First-principles data

formula  symmetry  system  functional  remark  result  lab value
tetragonal TiSnO<sub>4</sub>(110) surface  I4<sub>1</sub>md  4.7 Å thick film  rVV10  -  calculated smallest direct gap 2.392 eV  -
orthorhombic NbHfN<sub>2</sub>(001) surface  Pmmn  10.5 Å thick film  optB88-vdW  -  work function 3.18 eV  -
monoclinic TiHfO<sub>4</sub>  P2<sub>1</sub>  neutral Hf vacancy, 24-atom cell, chemical potentials of the pure elements  GGA-PBEsol  -  formation energy 16.51 eV  -
hexagonal Al<sub>2</sub>NbCs<sub>3</sub>C<sub>3</sub>(10-10) surface  P-62m  5.4 Å thick film  optB88-vdW  -  work function 1.70 eV  -
orthorhombic Al<sub>3</sub>Ti  Cmmm  neutral Ti vacancy, periodic cell with 36 atoms  r²SCAN  -  mean outward shift of the defect site's first shell of neighbours -0.030 Å; largest shift of a host atom 0.212 Å  -
Ag2Cu2Al  I4mm  (110) surface, 8.4 Å film  GGA-PBEsol  -  calculated band gap 0.00 eV  -
rhombohedral YLaSb<sub>2</sub>(11-20) surface  R-3m  9.0 Å thick film  GGA-PBE  -  surface energy 0.94 J/m²  -
AlN(11-20) surface  -  7.8 Å thick film  HSE06@PBE  -  calculated smallest direct gap 3.945 eV  bulk AlN (wurtzite, P63mc): band gap 6.23 eV (direct)
tetragonal BiPb(110) surface  P4/mmm  7.3 Å thick film  GGA-PBEsol  -  mean distance to the nearest neighbour 3.368 Å; distance between the film's outermost nuclei 4.729 Å; shortest distance between two atoms 3.337 Å  -
tetragonal SnSSe(110) surface  I4<sub>1</sub>md  10.6 Å thick film  PET-OMat-S (machine-learned potential)  -  surface energy 0.25 J/m²  -
trigonal AlSb  P3m1  neutral Sb vacancy, 36-atom supercell at +1% equibiaxial strain parallel to (0001), Al-rich growth conditions  SCAN  doubtful: it includes the strain energy of another functional's geometry  formation energy 3.72 eV  -
tetragonal NiRuSi<sub>4</sub>(101) surface  P4/mmm  12.7 Å thick film  GGA-PBEsol  -  work function 5.04 eV  -
tetragonal LaSi<sub>2</sub>TaO<sub>8</sub>(100) surface  I-4m2  3.4 Å thick film  GGA-PBEsol  -  surface energy 0.89 J/m²  -
Fe5CoNi4  P2/m  (110) surface, 6.4 Å film  GGA-PBEsol  -  surface energy 2.87 J/m²  -
Ti3Sn2Sb2  C2/m  (001) surface, 10.7 Å film  GGA-PBEsol  -  work function 4.47 eV  -
3R-GaSe  -  free-standing 2D crystal, 3L  r²SCAN+D3(BJ)  -  ionization energy 5.58 eV  GaSe (P-6m2): ionisation energy 5.4 eV (ultraviolet photoemission in ultrahigh vacuum)
monoclinic CrNaO<sub>2</sub>  C2/m  neutral native O interstitial, periodic cell with 32 atoms  rSCAN  -  calculated widest gap near the Fermi level 2.571 eV; calculated gap between filled and empty levels 2.571 eV  -
monoclinic MoTiSi<sub>2</sub>(010) surface  P2<sub>1</sub>/m  4.0 Å thick film  GGA-PBE  -  work function 4.15 eV  -
hexagonal CuSc<sub>2</sub>GeN<sub>4</sub>  P-6m2  -  GGA-PBE  doubtful: it includes the strain energy of another functional's geometry  formation energy -0.47 eV per atom  -
MgCdZnO3  P3m1  (11-20) surface, 10.1 Å film  vdW-DF-C09  -  electron affinity 4.30 eV  -
Ga<sub>3</sub>Pt<sub>2</sub>  -  (0001) slab, about 10 Å thick, with indium in place of the outermost gallium  GGA-PBE  -  work function 3.56 eV  -
orthorhombic Na<sub>2</sub>Te(010) surface  Pnma  4.8 Å thick film  PBE0@PBE  -  electron affinity 1.59 eV  -
cubic Pb<sub>4</sub>SeS<sub>3</sub>  Pm-3m  -  GGA-PBE  -  shear modulus (Hill average) 28.75 GPa; Young's modulus (Hill average) 72.57 GPa; energy of mixing from PbSe and PbS in the Fm-3m structure 10.02 meV/atom; Poisson's ratio (Hill average) 0.262; longitudinal speed of sound in a polycrystal 3.457 km/s; transverse speed of sound in a polycrystal 1.963 km/s  -
W2Se3S  Cm  sheet, 1 layer  HSE06@PBE  -  calculated band gap 2.12 eV  -
monoclinic AlGaInAs<sub>3</sub>  Cm  -  HSE06@PBE  -  calculated band gap 1.03 eV  -
orthorhombic Hg<sub>5</sub>STe<sub>4</sub>(100) surface  Imm2  4.5 Å thick film  PET-OMAD-S (machine-learned potential)  -  surface energy 0.13 J/m²  -
MoSi2-type Au<sub>2</sub>Al(001) surface  I4/mmm  17.5 Å thick film  r²SCAN  -  work function 4.89 eV  -
orthorhombic Al<sub>3</sub>PAs<sub>2</sub>  Imm2  Sn substitutional on Al (next to 2 As and 2 P), 1 of 15 replaced  MACE-MPA-0 (machine-learned potential)  -  substitution energy 1.13 eV  -
rhombohedral AgOs<sub>2</sub>LiO<sub>6</sub>  R32  C substitutional on O (next to 1 Li and 2 Os), 1 of 24 replaced  MACE-MPA-0 (machine-learned potential)  -  substitution energy 2.66 eV  -
tetragonal AlGaIn2N4  I-4  neutral Ga on the In site (site 1 of 2), 32-atom cell, from the pure elements  GGA-PBEsol  -  formation energy -0.88 eV  -
orthorhombic Ga<sub>2</sub>InPAs<sub>2</sub>(100) surface  Imm2  4.1 Å thick film  GLLB-SC  -  calculated smallest direct gap 2.924 eV  -
2H-SnS2  P-3m1  sheet, 1 layer  LDA  doubtful: it includes the strain energy of another functional's geometry  formation energy -0.46 eV per atom  -